First-principles data

alpha-alane (AlH3), under 10 GPa pressure by GW (G0W0 from PBE) → calculated band gap 4.67 eV; vs measured: AlH3 (R-3c) at ambient pressure: optical gap 3.72 eV (powder, UV-vis diffuse reflectance absorption edge)
ordered AlSb0.5As0.5 (P-4m2) by MS2 → calculated band gap 1.11 eV
hcp cadmium, ε_biax = +1.5% in the (10-10) plane, all other strains zero by RPBE+D3 → calculated band gap 0.00 eV; vs measured: unstrained Cd (P63/mmc): band gap 0 eV (a metal, no gap)
ordered Mg0.5Zn0.5O (P-6m2), ε_biax = +2% in the (0001) plane, all other strains zero by GW (G0W0 from PBE) → calculated band gap 2.81 eV; vs measured: Mg0.5Zn0.5O (alloy, P63mc): band gap 4.5 eV (film)
vacancy-ordered double perovskite rubidium hexabromopalladate (Fm-3m) by HSE06@PBE → calculated band gap 1.40 eV
BaAlSiH (P3m1), under uniaxial strain of -1.6% in the [0001] direction by GW (G0W0 from PBE) → calculated band gap 1.02 eV
2H-silicon carbide by GW (G0W0 from PBEsol) → calculated band gap 3.14 eV; vs measured: band gap 3.2 eV (2H)
Al2PSb (P3m1), -1.5% biaxial strain in the (0001) plane by hybrid DFT (HSE06) → calculated band gap 0.92 eV
Hf2TaWN2 (P4mm) by DFT (r2SCAN) → calculated band gap 0.00 eV
calcium carbide-I (I4/mmm) by DFT (PBEsol) → calculated band gap 1.05 eV
W2AgPt (Pmm2) by DFT (PBEsol) → calculated band gap 0.00 eV
ordered Nb0.5Ta0.5Mo (Fm-3m) by revPBE → calculated band gap 0.00 eV